DFT results

crystal & space group & system & functional & result & measured \\
\hline
Ag2GeSTe2 & Cmc21, #36 & under uniaxial strain of +0.8% in the [100] direction & r2SCAN & calculated direct gap Eg,dir 0.419 eV & - \\
KScHf2O6 & P4/mmm, #123 & at 6 GPa & rSCAN & calculated direct gap Eg,dir 2.517 eV & - \\
C4Se6 & P21/c, #14 & - & HSE06+D3(BJ) & calculated direct gap Eg,dir 1.825 eV; orientationally averaged effective hole mass (harmonic average) 1.384 mₑ & - \\
ordered Ba0.8Ca0.2O & I4/m, #87 & - & B3LYP+SOC & calculated direct gap Eg,dir 3.936 eV & - \\
AgPb2GaS4 & Pmn21 & - & r2SCAN & calculated direct gap Eg,dir 1.583 eV & - \\
silicon diselenide & P21/c, #14 & - & GW (G0W0@r2SCAN) & calculated direct gap Eg,dir 3.840 eV & - \\
hexagonal lanthana & P-3m1, #164 & under uniaxial strain of -1% in the [11-20] direction & PBE0@PBE & calculated direct gap Eg,dir 6.570 eV & La2O3 (C-form, Ia-3): optical gap = 5.6 eV (film, onset of strong absorption, UV absorption edge) \\
AlBN2 & Pmm2, #25 & at 6 GPa & HSE06 & calculated direct gap Eg,dir 4.119 eV & - \\
RbLiCuAs & P21/m, #11 & (001) in-plane biaxial strain of +1% & evGW0@PBEsol & calculated direct gap Eg,dir 1.368 eV & - \\
CsInSnF6 & P312, #149 & - & LDA & calculated direct gap Eg,dir 3.743 eV & - \\
monoclinic zirconium dioxide & P21/c, #14 & +4.5% shear deformation between [100] and [010] & MN15 & calculated direct gap Eg,dir 7.109 eV & unstrained ZrO2 (monoclinic, P21/c): smallest direct gap = 5.3 eV (electron energy loss spectroscopy) \\
CdZn6Se7 & R3m, #160 & (0001) in-plane biaxial strain of +0.75% & HSE06 & calculated direct gap Eg,dir 1.913 eV; orientationally averaged effective hole mass (harmonic average) 0.447 mₑ; elastic strain energy 0.977 meV atom⁻¹; mean in-plane stress (negative in compression) 0.866 GPa & - \\
Cs3MoO3H3 & R3, #146 & - & r2SCAN0 & calculated direct gap Eg,dir 5.145 eV & - \\
cadmium selenide & P42/mnm, #136 & +4.5% biaxial strain parallel to (100), zero out-of-plane strain & PBEsol & calculated direct gap Eg,dir 0.420 eV & unstrained CdSe (P63mc): band gap = 1.7 eV (300 K) \\
C6H4BrNO3 & P21/c & at 3 GPa & HSE06+D3 & calculated direct gap Eg,dir 2.141 eV & - \\
Pb3Cd2S5 & R3m, #160 & - & LAK & calculated direct gap Eg,dir 1.753 eV & - \\
CH4N2Se & P-421m, #113 & +3% biaxial strain parallel to (001), zero out-of-plane strain & r2SCAN+D3(BJ) & calculated direct gap Eg,dir 3.958 eV & - \\
C9H5N & P-1, #2 & (010) in-plane biaxial strain of -1.5% & optB88-vdW & calculated direct gap Eg,dir 2.966 eV & - \\
TlInF6 & R-3, #148 & - & HSE06 & calculated direct gap Eg,dir 4.557 eV; VRH shear modulus G 17.17 GPa; aggregate Young's modulus Y (VRH) 36.58 GPa; C11 32.87 GPa; C12 -10.01 GPa; C13 14.65 GPa & - \\
YBrClI & P-1, #2 & under uniaxial strain of -0.5% in the [010] direction & r2SCAN+D3(BJ) & calculated direct gap Eg,dir 2.960 eV & - \\
Zn3SnHg2S6 & P1, #1 & under uniaxial strain of -3.6% in the [100] direction & HSE06 & calculated direct gap Eg,dir 1.865 eV; elastic strain energy 4.267 meV atom⁻¹; uniaxial tensile stress (negative in compression) -1.549 GPa & - \\
Lu2Cu2SrPbS6 & Amm2, #38 & lattice parameters set to Lu2Cu2SrPbSe6 values & HSE06 & calculated direct gap Eg,dir 2.630 eV & - \\
ordered GaP0.25As0.75 & Amm2, #38 & - & GW (G0W0@PBE) & calculated direct gap Eg,dir 1.533 eV & GaP0.25As0.75 (alloy, F-43m): band gap = 1.72 eV (film, photoluminescence) \\
silicon disulfide & C2/m, #12 & - & B3LYP & calculated direct gap Eg,dir 2.256 eV & - \\